According to PBE, ordered ZrSi0.5Ge0.5 [No. 47] has a volume of 18.9 Å³/atom.
At the PBE level, Bi2TiWO8 [No. 5] (uniaxially strained by +2.4% along [010]) shows a longest distance from W to its first shell of neighbours of 1.890 Å and a mean transverse strain of -0.329 %.
According to LDA, HfPtSe4 [No. 11] has a hole mass (harmonic mean over directions) of 0.582 m_e.
At the PBE level, beta-silicon nitride [No. 176] (uniaxially strained by -1.6% along [0001]) shows a mean transverse strain of 0.284 %.
At the rev-vdW-DF2 level, rock-salt tantalum monocarbide shows a density of states within about 0.2 eV of the Fermi level of 0.321 states/eV per atom and a mean Fermi velocity of 9.451 10⁵ m/s.
At the r2SCAN level, Ba2OsAlO6 [No. 225] (remark: not the ground state) shows a shear modulus (Hill average) of 101.0 GPa, a Young's modulus (Hill average) of 255.4 GPa, an elastic constant C11 of 271.3 GPa, an elastic constant C12 of 135.0 GPa, an elastic constant C44 of 131.5 GPa and a largest spin moment on one atom of 1.348 μB.
According to PBEsol, ordered Al1.5Ga0.5O3 [No. 148] ((0001) biaxial strain, ε = -1%) has a lattice constant a of 4.782 Å, a lattice constant c of 26.44 Å, a density of 4.693 g/cm³, a mean distance to the nearest neighbour of 1.858 Å, a shortest distance from Al to its first shell of neighbours of 1.842 Å and a longest distance from Al to its first shell of neighbours of 1.982 Å.
At the PBE level, Ge3Zr2TiO9 [Amm2] shows a hole mass (harmonic mean over directions) of 0.777 m_e.
At the PBEsol level, ScAlO3 [R3c] shows a formation energy of -3.34 eV/atom.
According to r2SCAN, FeMn3Zn4 [No. 123] has a magnetic moment of 1.53 μB/atom.
According to PET-OMat-S (machine-learned potential), Pd3Zn3SnGe [No. 6] ((001) biaxial strain, ε = +1.2%) has a volume of 16.2 Å³/atom.
As measured, CdS (F-43m) has a highest zone-centre phonon of 246 cm⁻¹ (film, 4.1 nm, 100 K, in situ resonant Raman). According to rev-vdW-DF2, CdS (cadmium sulphide) [No. 194] (remark: without LO-TO splitting) has a highest zone-center phonon of 258 cm-1.
Experiment gives unstrained TiNiSn (F-43m) a volume of 17.47 Å³/atom (diffraction). At the rev-vdW-DF2 level, half-Heusler titanium nickel tin [No. 216] ((001) biaxial strain, ε = +2.25%) shows a volume of 18.1 Å³/atom.
At the PET-OMat-S (machine-learned potential) level, CuTiO2 [R-3m] (+4.5% biaxial strain in the (0001) plane, other dimensions held) shows an energy relative to the unstrained cell of 33.53 meV/atom and a mean in-plane stress, positive in tension of 9.564 GPa.
At the HSE06@PBE level, a 2D form of Bi2SeTe2 (uniaxial strain εyy = -2%, y in-plane and ⊥ shortest lattice vector) (remark: doubtful) shows an ionization potential of 6.13 eV.
At the PBE level, NaSmS2 [No. 123] ((001) biaxial strain, ε = -0.8%) shows a lattice constant a of 4.060 Å, a lattice constant c of 5.595 Å, a density of 4.276 g/cm³, a mean distance to the nearest neighbour of 2.798 Å, a shortest distance from Na to its first shell of neighbours of 2.798 Å and a longest distance from Na to its first shell of neighbours of 2.871 Å.
At the LDA level, GeSi6 [R3m] (+1% biaxial strain in the (0001) plane) shows a hole mass (harmonic mean over directions) of 0.206 m_e, an energy relative to the unstrained cell of 2.700 meV/atom and a mean in-plane stress, positive in tension of 2.102 GPa.
As measured, Fe3Ga (Pm-3m) has a volume of 12.67 Å³/atom (diffraction). At the r2SCAN level, L12 Fe3Ga [No. 221] shows a volume of 12.1 Å³/atom.
At the r2SCAN+D3(BJ) level, AlB7N8 [Cm] (remark: doubtful) shows a hole mass (harmonic mean over directions) of 1.068 m_e.
At the MACE-MPA-0 (machine-learned potential) level, ordered Sn0.5Ge0.5TiO4 [No. 47] (uniaxial ε_[001] = +1.6%, ε⊥ = 0) shows an energy relative to the unstrained cell of 3.262 meV/atom and a uniaxial stress, positive in tension of 5.803 GPa.
According to GFN1-xTB (tight binding), Ga4AlAs5 [I-4] (-2.4% biaxial strain in the (001) plane, other dimensions held) has an energy relative to the unstrained cell of 11.57 meV/atom and a mean in-plane stress, positive in tension of -3.523 GPa.
At the PBEsol level, ordered PbS0.5Se0.5 [No. 10] shows a lowest optical phonon at the zone centre (negative if imaginary) of 33.72 cm⁻¹.
At the PBEsol level, CdMg2Bi2 [No. 164] shows a lowest optical phonon at the zone centre (negative if imaginary) of 47.81 cm⁻¹.
At the PBEsol level, TaCrMoC3 [P3m1] shows a calculated band gap of 0.00 eV.
According to PBEsol, K2TaNbO6 [P4/mmm] (+3% shear strain between [110] and [001]) has an energy relative to the unstrained cell of 3.438 meV/atom and a shear stress of 2.903 GPa.
Experimentally, GaAs (F-43m) has a Young's modulus of 116 GPa, a Poisson's ratio of 0.24, a longitudinal speed of sound of 5.12 km/s and a transverse speed of sound of 3.35 km/s (300 K). Experimentally, GaAs (zincblende, F-43m) has a shear modulus of 48.8 GPa (isotropic polycrystal average). According to GFN1-xTB (tight binding), GaAs [P63/mmc] has a shear modulus (Hill average) of 15.54 GPa, a Young's modulus (Hill average) of 43.20 GPa, an energy relative to the zinc blende structure of 256.0 meV/atom, a Poisson's ratio (Hill average) of 0.390, a longitudinal speed of sound in a polycrystal of 3.765 km/s and a transverse speed of sound in a polycrystal of 1.601 km/s.
Measurements on CsBr (cesium chloride, Pm-3m) find a bulk modulus of 15.93 GPa (single crystal, from stiffness constants). According to PBEsol, CsBr (cesium bromide) [No. 194] has a bulk modulus of 10 GPa.
At the LDA level, ordered CdS0.8Se0.2 [No. 44] shows an electron effective mass of 0.07 m_e.
According to MS2, Sn3Ge5 [P3m1] has a formation energy of 0.05 eV/atom.
According to PBEsol, PbSi2C2Sn [No. 156] has a formation energy of 0.54 eV/atom.
As measured, unstrained InGaZnO4 (R-3m) has a band gap of 3.27 eV (powder, optical gap). According to PBE, InGaZnO4 (IGZO) [No. 160] ((0001) biaxial strain, ε = +1.6%) has a calculated smallest direct gap of 1.099 eV.
At the PBE level, rock-salt potassium chloride [No. 225] ((001) biaxial strain, ε = -3.6%) shows a mean in-plane stress, positive in tension of -1.928 GPa.